Computed values

Compound	Symmetry	System	Method	Result	measured
AgNi₂Ga	P4/mmm	-	PET-OMat-S (machine-learned potential)	ΔH_f -0.1 eV per atom	-
CuC₂NH₂Br	P1̄	-1.2% (010) biaxial strain	rVV10	volume per atom 14 Å^3/atom	unstrained CuC2NH2Br (P-1): volume 13.89 Å³/atom (120 K, diffraction)
full-Heusler FeCo₂Ge	-	uniaxial [111] strain of +0.8%	MACE-MPA-0 (machine-learned potential)	volume per atom 12 Å^3/atom	-
Nb₆Cu₃Ag	Amm2	-0.75% (010) biaxial strain	BLYP	electronic density of states near the Fermi level (within about 0.2 eV) 0.612 states/eV per atom	-